DFT results

Compound	Symmetry	System	Theory	Remark	Result	observed
cubic SrF2	Fm-3m	-	GW (G0W0@PBE)	-	theoretical band gap 10.20 eV	-
ordered Ga0.5Al0.5As	No. 156	uniaxial [0001] strain of +1.2%	PBEsol	-	lattice constant a 4.002 Å; lattice constant c 6.679 Å; density 4.419 g/cm³; mean distance to the nearest neighbour 2.463 Å; shortest distance from As to its first shell of neighbours 2.459 Å; longest distance from As to its first shell of neighbours 2.489 Å	-
fluorite ceria	-	(001) biaxial strain, ε = +1.5%	WC	doubtful	mean electron mass 3.40 electron masses	-
Na4HI3	No. 221	-	LDA	doubtful	hole mass (harmonic mean over directions) 1.826 m_e	-
zinc oxide (ZnO)	No. 216	-	HSE06@PBE	-	theoretical smallest direct gap 2.439 eV	band gap = 3.27 eV (zinc blende)
B6As	R-3m	-	PBEsol	-	density 3.610 g/cm³; mean distance to the nearest neighbour 1.782 Å; lattice constant a 6.131 Å; lattice constant c 11.85 Å; mean distance from the As site to its 3 nearest neighbours 1.996 Å	density = 3.59 g/cm³ (boron carbide type, rhombohedral, 300 K, pycnometric), a = 6.135, c = 11.894 Å (rhombohedral, alpha-boron related, hexagonal setting, powder X-ray diffraction)
magnesium germanium nitride (MgGeN2)	No. 160	-	PET-MAD-S 1.6 (machine-learned potential)	-	volume 11.9 Å³ per atom	-
ordered Sn0.25Si0.75O2	No. 71	-	PET-OMAD-S (machine-learned potential)	doubtful: the cell and its end members may not have kept one structure	energy of mixing from SnO2 and SiO2 in the P42/mnm structure 115.9 meV/atom	-
Cu3Au-type Pt3Sn	-	-	PBEsol	-	bulk modulus 231 GPa	-
rhombohedral ScCuO2	-	-	PET-OMAD-S (machine-learned potential)	-	elastic constant C44 7.50 GPa; Poisson's ratio (Hill average) 0.394; longitudinal speed of sound in a polycrystal 6.329 km/s; transverse speed of sound in a polycrystal 2.645 km/s; elastic Debye temperature 383.2 K	-
alpha-aluminum hydride	-	under an applied pressure of 15 GPa	revPBE+D3(BJ)	-	volume 6.2 Å³ per atom	AlH3 (Pnnm) at ambient pressure: volume = 9.52 Å³/atom (293 K, diffraction)
HgZn2S3	No. 119	-	Stillinger-Weber (force field)	-	lowest optical phonon at the zone centre (negative if imaginary) 67.69 cm⁻¹	-
ZnGeN2	R-3m	-	PBE+rVV10L+U	-	hole mass (harmonic mean over directions) 0.681 m_e	-
rhodium (Rh)	No. 225	-	PBEsol	-	Poisson's ratio (Hill average) 0.248; longitudinal speed of sound in a polycrystal 6.514 km/s; transverse speed of sound in a polycrystal 3.771 km/s; elastic Debye temperature 523.4 K	Poisson's ratio = 0.26 (fcc, 293 K), longitudinal speed of sound = 6.194 km/s (298 K), transverse speed of sound = 3465 m/s (polycrystal, 293 K), Debye temperature = 480 K (compiled low-temperature limit)
D022 niobium trialuminide	No. 139	-	LDA	-	volume 15.3 Å³ per atom	-
boron nitride (BN)	No. 216	-	PBE	-	mean electron mass 0.39 electron masses	-
Li3Al2	No. 166	with the lattice vectors of Li3In2	PBE	-	density of states within about 0.2 eV of the Fermi level 0.230 states/eV per atom	-
tetragonal diplatinum silicide	-	-	r2SCAN	-	density of states within about 0.2 eV of the Fermi level 0.239 states/eV per atom; mean Fermi velocity 11.07 10⁵ m/s	-
AlBP2	No. 115	(110) biaxial strain, ε = -1.5%	PBE	-	lowest optical phonon at the zone centre (negative if imaginary) 185.2 cm⁻¹	-
HT-lithium cobalt oxide	-	under an applied pressure of 10 GPa	PBE	-	mean electron mass 1.60 electron masses	-
MgZn2O3	I-4m2	-	PBE+D4	-	hole mass (harmonic mean over directions) 0.654 m_e	-
Al2PSb	P-4m2	at 4 GPa	PBEsol	-	change in volume -5.170 %	-
alpha-zirconium	-	under an applied pressure of 6 GPa	PBEsol	-	resistivity times mean free path, ρλ (in the basal plane) 12.99 10⁻¹⁶ Ω m²; resistivity times mean free path, ρλ (along c) 8.357 10⁻¹⁶ Ω m²	-
AlB2-type niobium diboride	-	(11-20) biaxial strain, ε = -1%	CHGNet 0.3.0 (machine-learned potential)	without LO-TO splitting	top optical phonon 514 cm⁻¹	-